Q: What does evGW0@r²SCAN give for monoclinic Au$_{2}$CdSiS$_{3}$Se [Cm]?
A: The calculated smallest direct gap is 1.821 eV and the median energy of the optical transitions is 5.785 eV.

Task: estimate the r²SCAN-L result for CdZn4S2Se3 [I-4m2].
Answer: calculated smallest direct gap 1.521 eV

Q: What does MS2 give for trigonal CaZrTeO$_{6}$ [P312]?
A: The calculated smallest direct gap is 3.458 eV.

Q: What does v2-sregTM give for monoclinic C$_{7}$H$_{5}$BrSe$_{2}$ [P2$_{1}$]?
A: The calculated smallest direct gap is 1.364 eV.

Q: What does mBEEF give for rhombohedral ordered In$_{0.375}$Ga$_{0.625}$As [R3m] (at 2 GPa)?
A: The calculated smallest direct gap is 0.270 eV.

Q: What does DD-PBE0 give for triclinic C$_{4}$H$_{5}$NO$_{4}$Se [P-1] (+0.8% uniaxial strain along [010])?
A: The calculated smallest direct gap is 5.637 eV.

Q: What does HSE06@PBE give for rhombohedral Mg$_{2}$NCl (magnesium nitride chloride) [R-3m]?
A: The calculated smallest direct gap is 3.742 eV.

Q: What does DFT-PBEsol give for tetragonal Cu$_{2}$ZnTiSe$_{4}$ [I-42m]?
A: The calculated smallest direct gap is 0.566 eV.

Q: What does DFT-PBEsol give for rhombohedral SrGeH$_{6}$ [R-3m]?
A: The calculated smallest direct gap is 1.703 eV.

Q: What does DFT-HSE06 give for orthorhombic Na$_{2}$SiSe$_{3}$ [Cmc2$_{1}$] (-0.5% biaxial strain in the (001) plane)?
A: The calculated smallest direct gap is 3.439 eV, the hole mass (harmonic mean over directions) is 1.001 m_e, the energy relative to the unstrained cell is 0.410 meV/atom and the mean in-plane stress, positive in tension is -0.306 GPa.

Task: estimate the DFT-HSE06 result for MoS3 [Pbcn].
Answer: calculated smallest direct gap 1.719 eV

Task: estimate the r²SCAN50 result for orthorhombic ordered AlAs$_{0.8}$Sb$_{0.2}$ [Imm2] (+2.4% biaxial strain in the (001) plane).
Answer: calculated smallest direct gap 3.632 eV

Q: What does DFT-HSE06 give for orthorhombic In$_{4}$AlP$_{4}$Sb [Imm2] (at 2 GPa)?
A: The calculated smallest direct gap is 1.175 eV and the median energy of the optical transitions is 4.759 eV.

Q: What does TASK give for C10H8 [P21/c] (at 0.5 GPa)?
A: The calculated smallest direct gap is 3.778 eV.
In the lab, C10H8 (P21/c) at ambient pressure shows a band gap of 5.5 eV (upper end of the quoted range of measured gaps).

Task: estimate the r²SCAN-L result for 1T-germanium(IV) sulfide.
Answer: calculated smallest direct gap 1.427 eV

Task: estimate the DFT-HSE06 result for rhombohedral Mg$_{2}$ZrTiO$_{6}$ [R3] (-2.4% biaxial strain in the (11-20) plane).
Answer: calculated smallest direct gap 5.299 eV

Q: What does HSEsol+SOC give for orthorhombic Cs$_{2}$ZnSi [Cmcm] (-3% biaxial strain in the (001) plane)?
A: The calculated smallest direct gap is 1.026 eV and the hole mass (harmonic mean over directions) is 0.552 m_e.

Task: estimate the DD-r²SCANH result for NaCaTiBiO6 [F-43m, cubic].
Answer: calculated smallest direct gap 3.252 eV

Task: estimate the DFT (LDA) result for tetragonal Pb$_{3}$Cd$_{2}$S$_{5}$ [I4/mmm] (+1.5% biaxial strain in the (100) plane, other dimensions held).
Answer: calculated smallest direct gap 0.674 eV

Task: estimate the optB86b-vdW result for K2NiF4-type strontium orthostannate [I4/mmm] (-2% uniaxial strain along [110]).
Answer: calculated smallest direct gap 3.364 eV
In the lab, unstrained Sr2SnO4 (Cmce) shows an optical gap of 4.6 eV (roughly, at an unstated temperature, by optical absorption).

Task: estimate the PBEsol0 result for brownmillerite-type dicalcium aluminate (at 2 GPa).
Answer: calculated smallest direct gap 5.999 eV

Q: What does GW (G0W0 from r²SCAN) give for CsCl-type cesium bromide (-1.6% biaxial strain in the (110) plane)?
A: The calculated smallest direct gap is 7.000 eV.
In experiments on unstrained CsBr (Pm-3m), the band gap is 7.3 eV.

Q: What does evGW0@r²SCAN give for hexagonal CsPbGeO$_{3}$F [P-6m2]?
A: The calculated smallest direct gap is 4.906 eV.

Task: estimate the DD-PBE0 result for tetragonal NbVO$_{5}$ [P4/nmm].
Answer: calculated smallest direct gap 3.188 eV

Task: estimate the r²SCAN+D3(BJ) result for trigonal TiPt$_{2}$S$_{5}$Se [P3m1] (+1% biaxial strain in the (0001) plane).
Answer: calculated smallest direct gap 0.430 eV

Q: What does PBE0 give for monoclinic C$_{3}$H$_{9}$ISn [P2$_{1}$/m]?
A: The calculated smallest direct gap is 5.832 eV.

Task: estimate the HSE06+D3 result for monoclinic arsenic tritelluride (-2.4% biaxial strain in the (100) plane).
Answer: calculated smallest direct gap 0.829 eV, energy relative to the unstrained cell 8.920 meV/atom and mean in-plane stress, positive in tension -2.148 GPa
In the lab, unstrained As2Te3 (monoclinic, C2/m) shows a band gap of 1.0 eV (0 K).

Task: estimate the DFT-PBEsol result for tetragonal Mg$_{2}$Pb$_{2}$SnSe$_{5}$ [I4/mmm] (at 4 GPa) (remark: doubtful: the gap is so narrow that the bands may be crossed or inverted).
Answer: calculated smallest direct gap 0.115 eV

Q: What does GW (G0W0 from HSE06) give for In3GaAl2Sb6 [C222]?
A: The calculated smallest direct gap is 1.058 eV.

Q: What does M05-2X give for triclinic ScGaV$_{2}$O$_{8}$ [P-1]?
A: The calculated smallest direct gap is 7.029 eV.

Q: What does r²SCAN0 give for chalcopyrite copper aluminium diselenide [I-42d]?
A: The calculated smallest direct gap is 3.265 eV.
As measured, it has a band gap of 2.6 eV.

Q: What does HLE16 give for orthorhombic SrS$_{2}$ (strontium disulfide) [Pnma]?
A: The calculated smallest direct gap is 2.277 eV.